When Cu₅Ni₃ (#65) is calculated with PBEsol, the volume is 11 Å³/atom.
We ran MACE-MPA-0 (machine-learned potential) on Hf2Zr3N4 (P-3m1) (at 3 GPa) and found that its volume is 13 Å³/atom.
When HfSbV (#139) is calculated with r2SCAN, the volume is 19 Å³/atom.
We ran PBEsol on BaHgKSb (#215) and found that its volume is 35 Å³/atom.
When Ga₄MnO₈Zn (#216) (biaxial ε_∥ = +1%, (111) plane) is calculated with PBEsol, the volume is 11 Å³/atom.
We ran r2SCAN+rVV10 on HfSTe (#10) and found that its volume is 27 Å³/atom.
When MoOs₃ (#59) (biaxial ε_∥ = +0.75%, (100) plane) is calculated with r2SCAN, the volume is 15 Å³/atom.
In experiments on Fe3Pt (Pm-3m), the volume is 12.97 Å³/atom (diffraction). We ran EAM (force field) on Fe₃Pt (#10) and found that its volume is 12 Å³/atom.
When Ag₄CdHgS₄Se₄Sn₂ (#1) is calculated with HSE06, the volume is 26 Å³/atom.
When In2GaAlSe4 (I-4) is calculated with HSE06, the volume is 28 Å³/atom.
When TaNbZr2Ti4As4 (Amm2) is calculated with MACE-MPA-0 (machine-learned potential), the volume is 17 Å³/atom.
When AgAuIn₅Pd₅ (#8) (biaxial ε_∥ = +1%, (100) plane) is calculated with r2SCAN, the volume is 21 Å³/atom.